According to r2SCAN meta-GGA, MoCrNi6 (P4/mmm) has a volume of 11.3 Å³/atom. At the r2SCAN+U level, Mg3NiFe2O4(BO3)2 (Pbam) shows a volume of 9.5 Å³/atom. At the r2SCAN meta-GGA level, MgFeAg2 (Cmcm) shows a volume of 16.4 Å³/atom. At the r2SCAN+rVV10 level, GeSe3S (Ama2) shows a volume of 27.7 Å³/atom. At the r2SCAN+rVV10 level, Zn2GaO3(NO3) (P-1) shows a volume of 11.3 Å³/atom. At the r2SCAN+rVV10 level, LaMg2AsS5 (P-1) shows a volume of 21.2 Å³/atom. At the r2SCAN meta-GGA level, BaZrP2 (Pnma) shows a volume of 26.7 Å³/atom. According to HSE06+D3, ordered CdSb0.5As0.5 (Pca21) has a volume of 25.1 Å³/atom. At the r2SCAN meta-GGA level, Zn4Ge5As6Te (F-43m) shows a volume of 23.3 Å³/atom. At the r2SCAN+rVV10 level, ordered Ba0.5Sr0.5PbSn (P2/m) shows a volume of 34.8 Å³/atom. At the r2SCAN+rVV10 level, LaHfSbO5 (P2/m) shows a volume of 15.1 Å³/atom. At the r2SCAN meta-GGA level, Pd4S (P-421c) shows a volume of 14.9 Å³/atom. At the r2SCAN meta-GGA level, CaF2-type CoSi2 shows a volume of 12.5 Å³/atom. In experiments on CoSi2 (Fm-3m), the volume is 12.87 Å³/atom (diffraction). According to r2SCAN+rVV10, NdTiTe3 (C2/m) has a volume of 28.9 Å³/atom. At the r2SCAN+U level, Ga2CrO5 (P63/mmc) shows a volume of 10.8 Å³/atom. According to r2SCAN meta-GGA, Li5Fe4Co2As6 (Cmm2) has a volume of 15.7 Å³/atom.